First-principles data

When the (100) facet of Ag2CuSnTe4 (I-42m) (slab thickness = 9.2 Å) is calculated with HSE, the calculated band gap is 0.0 eV. We ran TPSS on D019 Ni3In and found that its calculated band gap is 0.0 eV. In experiments on it, the band gap is 0 eV (a metal, no gap). When the (100) facet of Mg2CdS2Se (Cmc2_1) (slab thickness = 12.3 Å) is calculated with r²SCAN+D4, the calculated band gap is 3.1 eV. When the (001) surface of Pd8AgZn2 (Immm) (11.9 Å film) is calculated with HSE, the calculated band gap is 0.0 eV. We ran HSE on the (11-20) facet of In5NP3As (R3m) (slab thickness = 6.1 Å) and found that its calculated band gap is 1.4 eV. When the (010) surface of SrAuSbSe3 (P21/m) (6.0 Å film) is calculated with GGA-PBEsol, the calculated band gap is 0.8 eV. When AgCo2NiF8 (Cmmm) is calculated with r²SCAN+rVV10 (remark: not the ground state), the calculated band gap is 0.0 eV. We ran DFT-LDA on the (110) facet of perite (PbBiO2Cl) (slab thickness = 20.4 Å) and found that its calculated band gap is 1.9 eV. In experiments on PbBiO2Cl (Cmcm), the optical gap is 2.45 eV (at an unstated temperature, by diffuse reflectance, on a powder).